Q: What does PBEsol give for As1 Cl3 Zn3 (space group No. 6)?
A: The volume is 25.0 Å³ per atom.

Task: estimate the HSE06 result for Ca3 H2 Pb1 (space group No. 63).
Answer: volume 22.4 Å³ per atom
When Ca3 H2 Pb1 (Cmcm) is measured, the volume is 22.45 Å³/atom (296 K, diffraction).

Q: What does MACE-MPA-0 (machine-learned potential) give for Ir2Bi5O12 (space group C2/m)?
A: The volume is 15.0 Å³ per atom.

Q: What does r²SCAN give for Cd2 Na2 P1 Sb1 (space group No. 160)?
A: The volume is 24.7 Å³ per atom.

Task: estimate the PET-OMat-S (machine-learned potential) result for Mn3FePd4 (space group P4/mmm) (remark: not the ground state).
Answer: volume 14.8 Å³ per atom

Task: estimate the PBEsol result for Ag1 I4 Li3 (space group No. 38).
Answer: volume 32.1 Å³ per atom

Q: What does PBEsol give for Br2 Cs1 I1 Pb1 (space group No. 36)?
A: The volume is 39.9 Å³ per atom.

Q: What does TM give for cubic perovskite LaFeO3 (remark: doubtful)?
A: The volume is 11.3 Å³ per atom.
As measured, LaFeO3 (Pnma) has a volume of 12.14 Å³/atom (275 K, diffraction).

Task: estimate the PBEsol result for As1 Hg1 P1 (space group No. 5) (uniaxial [010] strain of -1.2%).
Answer: volume 21.3 Å³ per atom

Q: What does SevenNet-l3i5 (machine-learned potential) give for α-PbO2-type SnO2 (space group No. 60) (uniaxial [001] strain of -1.2%)?
A: The volume is 12.3 Å³ per atom.
When unstrained SnO2 (P42/mnm) is measured, the volume is 11.92 Å³/atom (diffraction).

Q: What does PET-OMat-S (machine-learned potential) give for Co1 Cr1 Ni6 (space group No. 139)?
A: The volume is 10.9 Å³ per atom.

Q: What does PBEsol give for Ga3 Mg1 Ru4 (space group No. 166)?
A: The volume is 13.7 Å³ per atom.